LiV₂O₅ (lithium vanadium oxide) (Pmmn, no. 59)
functional: PBEsol
net magnetization: 0.12 μB/atom

WMoS4, sheet
functional: PBE
computed Eg: 1.72 eV

In₂ScAlO₆ (indium scandium aluminum oxide) (P4/mmm, no. 123)
functional: MACE-MPA-0 (machine-learned potential)
Voigt–Reuss–Hill shear modulus: 52.25 GPa
E_VRH: 138.9 GPa
stiffness matrix element C11: 213.5 GPa
stiffness matrix element C12: 125.2 GPa
stiffness matrix element C13: 75.55 GPa
stiffness matrix element C33: 241.1 GPa

Na₂OsSe₄ (sodium osmium selenide) (P6̄2m, no. 189)
functional: SevenNet-l3i5 (machine-learned potential)
stiffness matrix element C44: 11.10 GPa

BaFCl (P4/nmm, no. 129), fixed PbFCl cell
functional: PW91
computed Eg: 5.09 eV

intermetallic Ba₃Al₂In₂ (Immm, no. 71)
functional: vdW-DF-C09
elastic Debye temperature θD: 157.7 K

hexagonal ZnS, -1.5% [11̄00] uniaxial strain
functional: PBE
average transverse strain: 0.423 %

TiSiO₄ (Pmma, no. 51)
functional: rigid-ion Morse (force field)
bulk elastic modulus: 109 GPa

Hf₂ZrSe₆ (hafnium zirconium selenide) (P3̄1m, no. 162), at a pressure of 3 GPa
functional: PBE+D3(BJ)
a: 6.343 angstrom
cell parameter along the c axis: 5.844 angstrom
density: 7.519 g/cm^3
average nearest-neighbor distance ⟨dNN⟩: 2.648 angstrom
minimum distance from Zr to its nearest neighbors: 2.664 angstrom
longest center-to-vertex distance in the Zr coordination polyhedron: 2.664 angstrom

CaSrHf₂O₆ (calcium strontium hafnium oxide) (P4/mmm, no. 123)
functional: PBEsol
remark: doubtful
orientationally averaged effective hole mass (harmonic average): 1.232 mₑ

Ag₂FBr (Amm2, no. 38), at a pressure of 8 GPa
functional: PBEsol
a: 3.842 angstrom
cell parameter along the c axis: 9.370 angstrom
density: 7.982 g/cm^3
average nearest-neighbor distance ⟨dNN⟩: 2.438 angstrom
minimum distance from F to its nearest neighbors: 2.301 angstrom
longest center-to-vertex distance in the F coordination polyhedron: 2.998 angstrom

orthorhombic tridymite (SiO₂) (C222₁, no. 20), -3% [010] uniaxial strain
functional: rigid-ion Morse (force field)
remark: doubtful: it relaxed to a cell whose proportions differ from the given one's by over 8%
elastic strain energy: 3.544 meV/atom
uniaxial tensile stress (negative in compression): -2.298 GPa

Ga₂TeSe, 2D form
functional: PBEsol
computed Eg: 1.26 eV

rock salt ZnO, biaxial ε∥ = -1%, (001) plane
functional: PBE
elastic strain energy: 1.774 meV/atom
average in-plane stress (tensile positive): -2.825 GPa

InScB₂S₆ (R3̄, no. 148)
functional: PBEsol
volume per atom: 19.0 Å^3/atom

ScCuOTe (Pmm2)
functional: PBE0
remark: doubtful: the step to a band edge, which was taken from another method's bands, may not hold here
computed Eg (direct): 1.072 eV

TaNbP2 (C2/m)
functional: MACE-MPA-0 (machine-learned potential)
bulk elastic modulus: 147 GPa

In₂GaAlS₆ (indium gallium aluminum sulfide) (R3, no. 146), ordered, space group R3, 50% unlike pairs
functional: PET-OMat-S (machine-learned potential)
configurational energy relative to the ordered R3 structure containing 75% unlike pairs: 1.869 meV/atom

CuPt-ordered GaAlAs₂, -0.75% [0001] uniaxial strain
functional: GFN1-xTB (tight binding)
elastic strain energy: 0.370 meV/atom
uniaxial tensile stress (negative in compression): -0.702 GPa

ZnSiN₂ (R3m, no. 160), biaxial ε∥ = -2.4%, (0001) plane
functional: PBEsol
lowest zone-center optical phonon frequency (negative if imaginary): 159.0 cm-1

intermetallic MoCo₂Al (P4/mmm, no. 123)
functional: PW91
remark: doubtful
net magnetization: 0.10 μB/atom

intermetallic TiMo (Cmmm, no. 65), +2% [001] uniaxial strain
functional: MACE-MPA-0 (machine-learned potential)
volume per atom: 16.1 Å^3/atom

δ-AuSn (P63/mmc), -1% uniaxial strain along [1-100]
functional: PBE
volume per atom: 23.8 Å^3/atom
measured: unstrained AuSn (P63/mmc): volume = 22.35 Å³/atom (diffraction)

SnGe₃O₈ (Cmmm, no. 65), -4.5% [001] uniaxial strain
functional: r²SCAN+D3(BJ)
orientationally averaged effective hole mass (harmonic average): 1.377 mₑ
elastic strain energy: 30.80 meV/atom
uniaxial tensile stress (negative in compression): -22.38 GPa